Calculated properties

Calculations on Al2Si2Sr [P-3m1, #164] with DFT (r2SCAN) yield a formation energy of -0.36 eV atom⁻¹.
Calculations on monoclinic soda ash with hybrid DFT (HSE06) yield a formation energy of -1.79 eV atom⁻¹. In the lab, it shows a formation enthalpy of -1130.7 kJ/mol (298.15 K).
Calculations on thallium indium sulfide-III [P6_3/mmc, #194] with DFT (r2SCAN) yield a V/N of 24.2 Å3/atom. When it is measured, the volume is 23.43 Å³/atom (diffraction).
With the Bethe-Salpeter equation (on r2SCAN's bands), we obtain for GeO3Ra [C2/c, #15] (gap: G0W0) a BSE-calculated electron–hole binding energy of the lowest-lying spin-singlet exciton of 0.737 eV, a first bright exciton energy above S1 of 249 meV, a splitting between the lowest singlet and the first non-dark singlet of 0.000 meV, a total oscillator strength f_tot of the first bright exciton of 0.50 per nm³, a f_osc (first bright exciton, optimal polarization) of 1.5 per nm³ and a singlet–triplet energy gap ΔEST of 185.1 meV.
With DFT (r2SCAN), we obtain for LaO2TeY [Cmcm, #63] an electron effective mass m* of 3.49 mₑ.
With DFT (r2SCAN), we obtain for PtSiS [R3] a calculated minimum direct band gap of 1.98 eV.
Calculations on NaInGeTe4 [I-4] with r2SCAN+rVV10 yield an energy relative to competing phases of 32 meV/atom.
With hybrid DFT (HSE06), we obtain for AsGa2InP2 [Imm2, #44] a calculated bandgap of 1.60 eV.
With hybrid DFT (HSE06), we obtain for LuS3Sc [Pmmn, #59] a calculated minimum direct band gap of 2.24 eV.
Calculations on SrInSn [P63mc] with hybrid DFT (HSE06) yield a formation energy of -0.52 eV atom⁻¹.
Calculations on I2Pb3Se3Sn [R3m, #160] with r2SCAN+rVV10 yield a cohesive energy per atom of 3.25 eV atom⁻¹.
With Boltzmann equation in PET-MAD (on a structure that the potential relaxed and DFT didn't), we obtain for AsBiGa4Te4 [P3m1, #156] (temperature: 300) a MLIP-BTE ⟨κ_lat⟩ at 300 K of 13.50 W m⁻¹ K⁻¹, a BTE-calculated κ_latt in the direction of easiest heat flow at 300 K (ML interatomic potential) of 20.00 W m⁻¹ K⁻¹, a lattice contribution to the thermal conductivity at 300 K, minimized over direction (Boltzmann equation, ML interatomic potential) of 0.40 W m⁻¹ K⁻¹, a ratio of maximum to minimum directional lattice thermal conductivity at 300 K from the Boltzmann transport equation with a machine learning interatomic potential of 54.67, a direction-averaged LTC in the isotopically pure limit at 300 K (MLP-based phonon BTE) of 14.10 W m⁻¹ K⁻¹ and a phonon ⟨Γ/ω⟩ at 300 K (MLIP, BTE) of 0.6 %.